Computed values

## Mn2NiSi (F-43m, #216), same cell size and shape as Mn2RuSi
PBE results
total magnetic moment per atom: 0.98 μB/atom

## rock salt caesium chloride (Fm-3m, #225)
PBE+D3(BJ) results
calculated minimum direct band gap: 5.002 eV
measured: CsCl (Pm-3m): band gap = 8.0 eV

## Cd2HgS4Zn (P3m1, #156), (0001)-plane biaxial strain: +0.8%
PBE+D3(BJ) results
average volume per atom: 24.3 Å³ per atom

## Ba2GeSe4Sn, 2D form
LDA results
remark: doubtful
IP: 3.36 eV

## T-phase BFO
r²SCAN results
remark: not the ground state
highest spin moment of any atom: 4.066 μB
measured: BiFeO3 (rhombohedrally distorted perovskite, R3c): ordered moment = 4.11 μB (single crystal, for Fe)

## body-centered cubic elemental sodium
PBEsol results
elastic constant C44: 6.26 GPa
Voigt-Reuss-Hill Poisson ratio ν_VRH: 0.342
measured: C44 = 4.19 GPa (single crystal, 299 K, adiabatic), Poisson's ratio = 0.361 (Voigt-Reuss-Hill average of measured elastic constants)

## cubic PbZrO3 (Pm-3m)
GLLB-SC results
calculated minimum direct band gap: 4.669 eV

## tetradymite-type Sb2SeTe2 (R-3m), +2.25% biaxial strain in the (0001) plane
rev-vdW-DF2 results
remark: without LO-TO splitting
ω_max(Γ): 165 cm^-1
measured: unstrained Sb2SeTe2 (rhombohedral tetradymite-type, R-3m): highest zone-centre phonon = 168 cm⁻¹ (300 K, polarised micro-Raman)

## HfMnO6Sr2 (P4/mmm, #123), uniaxial [001] strain of -1%
PBEsol results
remark: not the ground state
highest spin moment of any atom: 2.780 μB

## Co3Ni3Pt2 (P-4m2, #115)
LDA (VWN) results
calculated band gap: 0.00 eV

## Al3La2O9Y (P-3m1, #164)
PBE results
remark: without LO-TO splitting
ω_max(Γ): 784 cm^-1

## GaIn2O6Sc (R3, #146)
PBEsol results
harmonic mean of the directional hole effective masses: 2.041 mₑ

## kesterite copper zinc tin sulfide, (001)-plane biaxial strain: +3%
TASK results
calculated minimum direct band gap: 0.733 eV

## ZrMoSe8 (P422)
PBE results
density of electronic states g(E) within roughly 0.2 eV on either side of the Fermi level: 0.305 states/eV per atom

## SbGaSe2Te (Pm), +1.5% uniaxial strain along [100]
PBE+D3(BJ) results
cell parameter a: 7.013 angstrom
unit-cell parameter b: 3.900 angstrom
c-axis length: 9.603 angstrom
density: 6.208 g/cm^3
avg. NN distance rNN: 2.735 angstrom
minimum first-shell distance around Ga: 2.571 angstrom

## SnVH3 (Cmcm)
PBE results
density: 5.700 g/cm^3
avg. NN distance rNN: 1.789 angstrom
cell parameter a: 3.368 angstrom
unit-cell parameter b: 10.18 angstrom
c-axis length: 5.871 angstrom
⟨dNN⟩ (Sn site, 8-fold coordination): 2.460 angstrom

## Al8As5P3 (Pm, #6), -3.6% strain along the [001] axis, no transverse cell relaxation
LDA results
harmonic mean of the directional hole effective masses: 0.283 mₑ
E(ε) − E(0): 13.99 meV per atom
uniaxial stress (tension positive): -5.907 GPa

## brookite titania (Pbca, #61), (010)-plane biaxial strain: +1.6%
PBE0 results
calculated minimum direct band gap: 4.534 eV
measured: unstrained TiO2 (brookite, Pbca): band gap = 3.1 eV

## Ge2Pd6Si (P-6, #174), (0001)-plane biaxial strain: -2.4%
PET-MAD-S 1.6 (machine-learned potential) results
E(ε) − E(0): 5.459 meV per atom
average in-plane stress (tensile positive): -2.636 GPa

## Ba3In2O6 (I4/mmm)
MACE-MPA-0 (machine-learned potential) results
elastic constant C44: 35.42 GPa
Voigt-Reuss-Hill Poisson ratio ν_VRH: 0.319
longitudinal sound speed in the polycrystalline material: 4.602 km/s
S-wave velocity of the polycrystalline material: 2.370 km/s
Debye temperature from elastic wave velocities: 301.0 K

## C2MoTa (P4/mmm, #123), uniaxial [110] strain of -2%
r2SCAN+D3(BJ) results
density of electronic states g(E) within roughly 0.2 eV on either side of the Fermi level: 0.446 states/eV per atom
E(ε) − E(0): 9.710 meV per atom
uniaxial stress (tension positive): -15.18 GPa

## C4Si4SnV (Imm2, #44)
MACE-MPA-0 (machine-learned potential) results
average volume per atom: 12.9 Å³ per atom

## MoSSe3Ta (P3m1, #156)
LDA results
density of electronic states g(E) within roughly 0.2 eV on either side of the Fermi level: 0.452 states/eV per atom

## Li2TeO3 (C2/c), -3.6% biaxial strain in the (001) plane, other dimensions held
HSE06@PBE results
calculated band gap: 4.39 eV